Calculations on Co2Pr2SiC [#71] with DFT-r2SCAN yield a volume of 18.1 A^3/atom. As measured, it has a volume of 18.31 Å³/atom (296 K, diffraction).

With r2SCAN+rVV10, we obtain for InSr2Se4 [#2] a volume of 28.4 A^3/atom.

With r2SCAN+U, we obtain for AcCoRuO6 [P312] a volume of 13.1 A^3/atom.

With DFT-r2SCAN, we obtain for Sc2PdGa2 [P4/mbm] a volume of 18.0 A^3/atom.

Calculations on CeNa2TeO6 [#148] with DFT-r2SCAN yield a volume of 13.2 A^3/atom.

Calculations on InKCs2Sb2 [#72] with r2SCAN+rVV10 yield a volume of 42.0 A^3/atom.

Calculations on Mn2Ba4NaO9 [#150] with r2SCAN+U yield a volume of 14.9 A^3/atom.

Calculations on CuPd2Sr4 [#8] with DFT-r2SCAN yield a volume of 31.6 A^3/atom.